We ran rev-vdW-DF2 on trigonal InBNP (space group P3m1, no. 156) and found that its density is 5.120 g/cm³, its mean distance to the nearest neighbour is 2.086 Å, its lattice constant a is 2.924 Å, its lattice constant c is 14.95 Å and its mean distance from the In site to its first shell of neighbours is 2.925 Å.
When a 2D form of ordered MoS0.5Se1.5 is calculated with PBE, the lowest optical phonon at the zone centre (negative if imaginary) is 112.4 cm⁻¹.
We ran LDA on AlIn3N4 (space group Pmm2) and found that its volume is 13.9 Å³/atom.
When hexagonal ZnGeN2 (space group P-6m2, no. 187) (using the ZnSiN2 cell parameters) is calculated with LDA, the density of states within about 0.2 eV of the Fermi level is 0.267 states/eV per atom and the mean Fermi velocity is 4.556 10⁵ m/s.
Experimentally, BaZrO3 (cubic perovskite, Pm-3m) at ambient pressure has a highest zone-centre phonon of 516 cm⁻¹ (single crystal, infrared reflectivity with Kramers-Kronig analysis). We ran PBE on cubic BaZrO3 (space group Pm-3m, no. 221) (under 3 GPa) (remark: without LO-TO splitting) and found that its highest zone-center phonon is 493 cm-1.
Experiment gives BiFeO3 (R3c) a volume of 12.46 Å³/atom (298 K, diffraction). When rhombohedral BiFeO3 (space group R3c, no. 161) is calculated with PBEsol (remark: not the ground state; doubtful), the volume is 11.5 Å³/atom.
We ran vdW-DF-cx on Cs2FCl (space group R-3m) and found that its bulk modulus is 21 GPa.
Experimentally, MnO (Fm-3m) has an ordered moment of 4.79 μB (for Mn). When tetragonal MnO (space group P4_2/mmc, no. 131) is calculated with RPBE+U (remark: not the ground state), the density of states within about 0.2 eV of the Fermi level is 0.160 states/eV per atom, the mean Fermi velocity is 3.007 10⁵ m/s, the spin polarisation near the Fermi level is 52.56 % and the largest spin moment on one atom is 4.586 μB.
We ran PBE on AuCoIn (space group P63/mmc) and found that its density of states within about 0.2 eV of the Fermi level is 0.962 states/eV per atom, its spin polarisation near the Fermi level is -49.48 % and its largest spin moment on one atom is 0.799 μB.
We ran PBE+D3(BJ) on orthorhombic In2GaBi3 (space group C222, no. 21) ((100) in-plane biaxial strain of -1.6%) and found that its density of states within about 0.4 eV of the Fermi level is 0.374 states/eV per atom.
We ran PBEsol on hexagonal TaNbIn2Se4 (space group P-6m2, no. 187) (under 4.5 GPa) and found that its density of states within about 0.4 eV of the Fermi level is 0.337 states/eV per atom.
When trigonal ReSSe (space group P-3m1, no. 164) is calculated with PBE+D3(BJ), the density of states within about 0.2 eV of the Fermi level is 0.631 states/eV per atom, the shear modulus (Hill average) is 30.34 GPa, the Young's modulus (Hill average) is 76.73 GPa, the elastic constant C11 is 131.0 GPa, the elastic constant C12 is -2.65 GPa and the elastic constant C13 is 41.36 GPa.
We ran PBE on rhombohedral Li2Ni3SbO8 (space group R-3m, no. 166) (+4.5% (0001) biaxial strain, out-of-plane dimension fixed) and found that its density of states within about 0.4 eV of the Fermi level is 0.395 states/eV per atom, its spin polarisation near the Fermi level is 93.25 % and its largest spin moment on one atom is 0.775 μB.
We ran LDA on triclinic ordered PbS0.75Te0.25 (space group P1, no. 1) and found that its volume is 27.1 Å³/atom.
When cubic La2TiFeO6 (space group Fm-3m, no. 225) is calculated with PET-OMat-S (machine-learned potential), the longitudinal speed of sound in a polycrystal is 6.170 km/s, the transverse speed of sound in a polycrystal is 3.363 km/s and the elastic Debye temperature is 487.5 K.
When trigonal MgCd3Zn2S6 (space group P3m1, no. 156) ((0001) in-plane biaxial strain of +1%) is calculated with PBE, the strain normal to the (0001) plane is -0.734 %.
When tetragonal LiCu3 (space group I4/mmm, no. 139) ((110) in-plane biaxial strain of -1%) is calculated with PET-MAD-S 1.6 (machine-learned potential), the energy relative to the unstrained cell is 1.383 meV/atom and the mean in-plane stress, positive in tension is -1.923 GPa.
We ran PBE on tetragonal Cs2AgAsCl6 (space group P4/mmm, no. 123) and found that its volume is 30.5 Å³/atom.
When monoclinic CoNi3Ge2Si2 (space group Pm, no. 6) (+1.5% (001) biaxial strain, out-of-plane dimension fixed) is calculated with rev-vdW-DF2, the calculated band gap is 0.00 eV.
Experiment gives unstrained Fe (bcc, Im-3m) a saturation moment per atom of 2.219 μB. When bcc Fe (uniaxial strain ε = -1.2% along [001]) is calculated with PBEsol, the magnetic moment is 2.10 μB/atom.
We ran PBE on β-WP2 (+2.4% [010]/[001] shear strain) and found that its density of states within about 0.2 eV of the Fermi level is 0.182 states/eV per atom.
When orthorhombic Hf2SnO6 (space group Immm, no. 71) is calculated with PBEsol, the formation energy is -2.91 eV/atom.
We ran rigid-ion Morse (force field) on GeSiO4 (space group P21/c) (-1.2% biaxial strain in the (010) plane) and found that its energy relative to the unstrained cell is 4.666 meV/atom and its mean in-plane stress, positive in tension is -7.114 GPa.
We ran PET-OMat-S (machine-learned potential) on rhombohedral InGa2Al2N5 (space group R3m, no. 160) and found that its volume is 12.1 Å³/atom.